crystal & space group & case & functional & remark & result & lab value \\
\hline
TaWMoN3 & R3 & - & PBE & - & density of states N(E) averaged over approximately E_F ± 0.4 eV 0.475 states/eV per atom & - \\
BaCd2Sb2(10-11) surface & P-3m1 & 11.0-Å-thick slab & LDA & - & calculated bandgap 0.53 eV & - \\
KHg2 & Imma & - & r2SCAN & - & cell parameter a 5.197 Å; lattice parameter b 7.949 Å; lattice constant c 9.158 Å & a = 5.16, b = 8.1, c = 8.77 Å (diffraction, on the paper's own axes) \\
wurtzite zinc sulphide & - & - & HSE06@PBE & - & calculated bandgap 3.21 eV & band gap = 3.91 eV (2H, 2 K, gap at Gamma) \\
In2Bi(11-20) surface & P-6m2 & 5.4-Å-thick slab & PBE & - & density of states N(E) averaged over approximately E_F ± 0.2 eV 0.448 states/eV per atom & - \\
ordered W0.5Mo0.5Se2 & - & neutral missing Mo atom (v_Mo) in a sheet, periodic cell with 36 atoms & r2SCAN & doubtful: the moment doesn't fit the electron count, so bands are partly filled on this k-mesh & total spin magnetic moment of the cell 2.151 μ_B; largest local magnetic moment (spin contribution) 0.278 μ_B & - \\
Cd3HgSe2S2 & Pm & - & PBE+D3 & - & calculated bandgap 0.33 eV & - \\
LaMn2Ge2(101) surface & I4/mmm & 11.3-Å-thick slab & LDA & - & electron work function 4.73 eV & - \\
D022 Pd3In(100) surface & - & 4.1-Å-thick slab & PET-OMat-S (machine-learned potential) & - & surface energy 1.30 J/m2 & - \\
MgZnO2 & Pmc21 & (010) surface, 11.2 Å film & PBEsol & - & EA 3.46 eV & - \\
BaSrHf2O6 & Cmmm & - & SevenNet-l3i5 (machine-learned potential) & - & B_0 153 GPa & - \\
ThRu2Ge2 & I4/mmm & - & PET-OMat-S (machine-learned potential) & - & V/N 18.5 Å³ per atom & - \\